First-principles data

Calculations on CdZn3SeTe3 (Amm2) with PET-OMAD-S (machine-learned potential) yield a volume of 28 Å³/atom.

With r²SCAN, we obtain for ordered Hf$_{0.5}$Zr$_{0.5}$O$_2$ (Pc) a volume of 12 Å³/atom.

Calculations on MnAu$_2$Ga (Fm$\bar{3}$m) (-1.2% uniaxial strain along [110]) with HSE yield a volume of 17 Å³/atom.

Calculations on KTlI$_2$ (R3m) (+3% uniaxial strain along [11-20]) with SG4 yield a volume of 43 Å³/atom.

Calculations on fluorite-type strontium chloride (Fm$\bar{3}$m) with rVV10 yield a volume of 28 Å³/atom. Experimentally, it has a volume of 28.23 Å³/atom (diffraction).

Calculations on Ba4As2BrI (R-3m) with LDA yield a volume of 37 Å³/atom.

With r²SCAN, we obtain for NiAg2Cu3 (P2/m) a volume of 13 Å³/atom.

Calculations on Cs$_2$PbCl$_2$At$_2$ (I4/mmm) with r²SCAN yield a volume of 46 Å³/atom.

Calculations on KTe (P63/mmc) with GGA-PBEsol yield a volume of 40 Å³/atom. In the lab, it shows a volume of 42.70 Å³/atom (diffraction).

With r2SCAN+SOC, we obtain for Ta2O5 (Pmmn) a volume of 14 Å³/atom. In the lab, Ta2O5 (Pmmm) shows a volume of 12.73 Å³/atom (diffraction).

With r²SCAN, we obtain for PtIr (Pmmn) a volume of 15 Å³/atom.

Calculations on Ga$_5$Al$_2$P$_4$As$_3$ (R3m) with PET-OMAD-S (machine-learned potential) yield a volume of 21 Å³/atom.

With PET-OMat-S (machine-learned potential), we obtain for ordered Ge$_{0.75}$Si$_{0.25}$O$_2$ (Cmmm) a volume of 9 Å³/atom.

With GGA-PBEsol, we obtain for YCoIn$_2$ (Cmcm) a volume of 20 Å³/atom.

With SG4, we obtain for In2AlN3 (P-3m1) (-2.4% biaxial strain in the (0001) plane) a volume of 11 Å³/atom.

With r²SCAN, we obtain for Sn$_2$GaO (R3m) a volume of 21 Å³/atom.